DFT results

compound	space group	system	observed	functional	remark	result
tetragonal TiZnPb$_2$ intermetallic	No. 123	-	-	HSE03	-	bulk modulus K 68 GPa
monoclinic Pd$_2$TeSeO$_6$	No. 8	uniaxially strained by +1% along [010]	-	rVV10	doubtful	hole conductivity effective mass (directional harmonic mean) 2.471 m₀
monoclinic SrAl$_2$O$_4$	-	-0.5% equibiaxial strain in (100)	unstrained SrAl2O4 (P21): volume 13.71 Å³/atom (diffraction)	GGA-PBEsol	-	average volume per atom 13.6 Å^3/atom
InAs4Al2N7	R3m	-	-	DFT-LDA	doubtful: it includes the strain energy of another functional's geometry	formation energy per atom -0.17 eV atom⁻¹
NiCuAl4	P3m1	-	-	DFT-LDA	-	density of states N(E) averaged over approximately E$_F$ ± 0.2 eV 0.347 states/eV per atom
hexagonal Zr$_6$GeP$_2$	No. 189	-	-	GGA-PBEsol	-	density of states N(E) averaged over approximately E$_F$ ± 0.2 eV 0.331 states/eV per atom
Ta5Fe4Cu	P4/mmm	-	-	PET-OMat-S (machine-learned potential)	without LO-TO splitting	ω$_{max}$(Γ) 191 cm^-1
A15 Cr$_3$Ru	-	-	band gap 0 eV (Cr3Si type, a metal, no gap)	HSE	-	calculated energy gap 0.00 eV
trigonal In$_6$As$_5$Sb	No. 156	-	-	r²SCAN	-	ρ$_{calc}$ 5.539 g/cc; nearest-neighbor distance averaged over all atoms 2.657 Å; a-axis length 4.373 Å; length of lattice vector c 21.45 Å; ⟨d⟩ from the In site to its 4 NNs 2.681 Å
orthorhombic IrCu$_2$Al$_4$ intermetallic	No. 65	-	-	r²SCAN	-	a-axis length 6.084 Å; b 8.087 Å; length of lattice vector c 4.078 Å; ρ$_{calc}$ 7.073 g/cc; nearest-neighbor distance averaged over all atoms 2.527 Å; minimum distance from Cu to its nearest neighbors 2.524 Å
SnSi4Ge5	Imm2	-	-	GGA-PBEsol	-	calculated lowest direct bandgap 0.211 eV
rhombohedral Y$_3$Ag$_2$Al$_7$ intermetallic	No. 166	-	-	r²SCAN	-	average volume per atom 19.3 Å^3/atom
monoclinic cesium niobium bromide (Cs$_2$NbBr$_6$)	No. 12	-	-	r²SCAN	-	density of states N(E) averaged over approximately E$_F$ ± 0.2 eV 1.257 states/eV per atom
orthorhombic barium calcium magnesium arsenide (BaCaMg$_4$As$_4$)	No. 65	-	-	HSE	-	calculated lowest direct bandgap 1.332 eV; median photon energy of the optical transitions 4.089 eV
2H-YCuO2	P63/mmc	-1.5% biaxial strain in the (0001) plane	-	DFT-LDA	doubtful	hole conductivity effective mass (directional harmonic mean) 1.573 m₀
monoclinic Al$_7$P$_2$Bi$_3$Sb$_2$	No. 8	-	-	OFR2	doubtful: it includes the strain energy of another functional's geometry	formation energy per atom -0.19 eV atom⁻¹
triclinic C$_8$H$_{10}$N$_2$O$_6$	No. 1	uniaxially strained by +2.4% along [100]	-	rVV10	-	m$_e$* 4.70 m₀
orthorhombic potassium palladium oxide (K$_2$PdO$_2$)	No. 36	-	-	HSE	-	calculated energy gap 3.29 eV
tetragonal calcium iridium iron germanide (CaIrFeGe$_2$)	No. 119	-	-	MS-B86bl	-	density of states N(E) averaged over approximately E$_F$ ± 0.2 eV 0.411 states/eV per atom; spin polarisation of the electronic states near the Fermi level -19.64 %; maximum site-projected spin moment 1.608 μ_B
tetragonal Mg$_4$Ta$_2$Pd$_3$Ir$_3$ intermetallic	No. 123	-	-	HSE12s	-	average volume per atom 15.4 Å^3/atom
monoclinic InNbO$_4$	-	-2% equibiaxial strain in (001)	-	HSE	-	calculated lowest direct bandgap 5.126 eV; energy relative to the unstrained structure 9.685 meV/atom; average of the two in-plane principal stresses (tension taken as positive) -6.276 GPa
tetragonal MnCrAl$_6$ intermetallic	No. 123	-	-	MACE-MPA-0 (machine-learned potential)	-	G$_H$ 69.73 GPa; Young's modulus (Voigt–Reuss–Hill average) 170.4 GPa; elastic constant C$_{11}$ 153.2 GPa; elastic constant C$_{12}$ 91.53 GPa; elastic constant C$_{13}$ 51.89 GPa; elastic constant C$_{33}$ 223.3 GPa
HfZrNi2Au	Cmmm	-	-	r²SCAN	-	density of states N(E) averaged over approximately E$_F$ ± 0.2 eV 0.563 states/eV per atom
trigonal TiSTe	No. 156	+2.4% equibiaxial strain in (0001)	-	rev-vdW-DF2	-	average volume per atom 23.9 Å^3/atom
triclinic C$_{20}$H$_{20}$F$_6$O$_4$PS$_{12}$	No. 2	at p = 6 GPa	-	HSE06+D3(BJ)	-	calculated energy gap 0.00 eV
tetragonal Ti$_2$Fe$_3$Al intermetallic	No. 123	+3% [001] uniaxial strain, lateral dimensions fixed	-	optB88-vdW	-	density of states N(E) averaged over approximately E$_F$ ± 0.2 eV 0.937 states/eV per atom
orthorhombic Mo$_2$RhCu$_5$ intermetallic	No. 38	-	-	GGA-PBEsol	-	density of states N(E) averaged over approximately E$_F$ ± 0.2 eV 0.771 states/eV per atom
tetragonal yttrium niobium germanide (YNbGe)	No. 139	-	-	BEEF-vdW	-	average volume per atom 21.2 Å^3/atom
monoclinic C$_7$H$_{13}$ClN$_2$O$_5$	No. 14	shear strain of +3.6% between the [001] and [010] directions	-	rVV10	-	nearest-neighbor distance averaged over all atoms 1.196 Å; minimum distance from C to its nearest neighbors 1.090 Å
HfNbW2Si2	Amm2	-	-	r²SCAN	-	formation energy per atom -0.12 eV atom⁻¹
tetragonal ZrNb$_2$Mn$_3$ intermetallic	No. 139	-	-	MACE-MPA-0 (machine-learned potential)	-	elastic constant C$_{44}$ 55.74 GPa; Voigt-Reuss-Hill Poisson ratio ν$_{VRH}$ 0.330; longitudinal acoustic velocity (polycrystalline average) 5.931 km/s; speed of sound (shear waves, polycrystal) 2.989 km/s; elastic Debye temperature θ$_D$ 404.2 K
CsCl-type BaO	Pm-3m	-	BaO (phase not stated): electron mass 0.59 m_e (600 K, Hall mobility)	WC	-	m$_e$* 0.46 m₀